First-principles data

| compound | symmetry | case | observed | functional | remark | result |
|---|---|---|---|---|---|---|
| orthorhombic PbCaH<sub>4</sub> | Pmn2<sub>1</sub>, No. 31 | (100)-oriented surface, 5.4 Å thick | - | DFT-PBE | - | calculated bandgap energy 0.89 eV |
| rhombohedral Y<sub>2</sub>Sc<sub>2</sub>InN<sub>5</sub> | R3m, No. 160 | - | - | PET-MAD-S 1.6 (machine-learned potential) | - | bulk modulus 169 GPa |
| rhombohedral InGaAsSb | R3m, No. 160 | (11-20)-oriented surface, 8.8 Å thick | - | DFT-PBE | - | surface energy σ 0.43 J/m² |
| tetragonal TaRuN | P4/nmm, No. 129 | neutral vacant Ta site (Va<sub>Ta</sub>), simulation box of 24 atoms | - | DFT-PBE | - | electronic density of states near the Fermi level (within about 0.4 eV) 0.669 states/eV per atom |
| triclinic Al<sub>2</sub>B<sub>12</sub>CN<sub>13</sub> | P1, No. 1 | pair arrangement: intermediate | - | r²SCAN+rVV10 | doubtful: it includes the strain energy of another functional's geometry | binding energy E<sub>b</sub> of the defect pair (negative for attraction) -0.378 eV |
| ZnGa2S4 | R-3m | sheet, 2 layers | - | revPBE+D3(BJ) | - | conduction band minimum below the vacuum level 3.93 eV |
| orthorhombic SnSiGe<sub>2</sub>O<sub>8</sub> | Imm2, No. 44 | - | - | MACE-MPA-0+D3(BJ) (machine-learned potential) | - | ΔE<sub>f</sub> -2.09 eV/atom |
| hexagonal MoN | P6<sub>3</sub>/mmc, No. 194 | (10-10)-oriented surface, 9.8 Å thick | - | DFT-r2SCAN | - | electronic density of states near the Fermi level (within about 0.2 eV) 0.461 states/eV per atom |
| rhombohedral Cs<sub>4</sub>SnTe<sub>3</sub>S | R3m, No. 160 | - | - | DFT-HSE06 | - | calculated bandgap energy 2.23 eV |
| fluorite-type CoSi2 | Fm-3m | Pd substituting for Co, 1 in 8 | - | DFT-PBEsol | - | cell parameter a 5.372 Å; mean dopant–neighbour distance over the 8 closest atoms 2.445 Å; change in cell volume per atom 2.609 % |
| In4GaAs5 | R3m | Se substituting for As (site 3 of 5), 1 in 20 | - | PBE+D3(BJ) | - | calculated energy of the lowest unoccupied state relative to the highest occupied state 0.000 eV |
| Mo3S4Se2 | Cm | sheet, 1 layer | - | PBE+D3(BJ) | - | VBM depth below vacuum 5.64 eV |
| monoclinic FeTi<sub>2</sub>S<sub>2</sub>Se<sub>2</sub> | C2/m, No. 12 | (001)-oriented surface, 10.5 Å thick | - | MACE-MPA-0 (machine-learned potential) | - | surface energy σ 0.99 J/m² |
| triclinic ordered Ga<sub>0.5</sub>Al<sub>0.5</sub>As | P1, No. 1 | Si on the As site (Si<sub>As</sub>) (site 4 of 4), on 1 of 16 sublattice sites | - | DFT-r2SCAN | - | calculated largest energy gap near the Fermi level 1.496 eV; calculated energy of the lowest unoccupied state relative to the highest occupied state 0.000 eV |
| PtTe<sub>2</sub> | - | In on the Pt site (In<sub>Pt</sub>) in a sheet, 25% In-doped | - | DFT-r2SCAN | - | calculated largest energy gap near the Fermi level 0.682 eV; calculated energy of the lowest unoccupied state relative to the highest occupied state 0.000 eV |
| hexagonal HfTi<sub>2</sub> | P-6m2, No. 187 | (11-20)-oriented surface, 7.0 Å thick | - | PW91 | - | electronic density of states near the Fermi level (within about 0.2 eV) 1.806 states/eV per atom |
| hexagonal AuCuSn<sub>2</sub> | P-6m2, No. 187 | neutral antisite Cu on the Au sublattice (Cu<sub>Au</sub>), 32-atom supercell, referenced to the pure elements | - | DFT-r2SCAN | - | defect formation energy 0.41 eV |
| monoclinic InAlO<sub>3</sub> | Cm, No. 8 | - | - | MACE-MPA-0+D3(BJ) (machine-learned potential) | - | bulk modulus 117 GPa |
| tetragonal BiTaO<sub>4</sub> | I4<sub>1</sub>/amd, No. 141 | - | BiTaO4 (Pnna): volume 13.72 Å³/atom (diffraction) | DFT-PBE | - | cell volume per atom 16.2 Å3/atom |
| cubic Ag<sub>3</sub>Zn | Pm-3m, No. 221 | (111)-oriented surface, 11.5 Å thick | - | vdW-DF | - | electronic density of states near the Fermi level (within about 0.2 eV) 0.322 states/eV per atom |
| rhombohedral Hf<sub>2</sub>CuAl<sub>3</sub> | R-3m, No. 166 | - | - | DFT-r2SCAN | - | electronic density of states near the Fermi level (within about 0.4 eV) 0.621 states/eV per atom |
| monoclinic ordered In<sub>0.75</sub>Al<sub>0.25</sub>N | Pm, No. 6 | - | - | HSE06@PBE | - | calculated bandgap energy 1.19 eV |
| face-centered cubic Li | - | (110)-oriented surface, 10.7 Å thick | - | DFT-PBE | - | electronic density of states near the Fermi level (within about 0.2 eV) 0.522 states/eV per atom |
| cubic K<sub>2</sub>SiF<sub>6</sub> | Fm-3m, No. 225 | - | optical gap 9.6 eV (powder, 7.3 K, exciton peak in synchrotron VUV luminescence excitation spectrum) | PBE+D3 | - | calculated largest energy gap near the Fermi level 7.705 eV; calculated energy of the lowest unoccupied state relative to the highest occupied state 7.705 eV |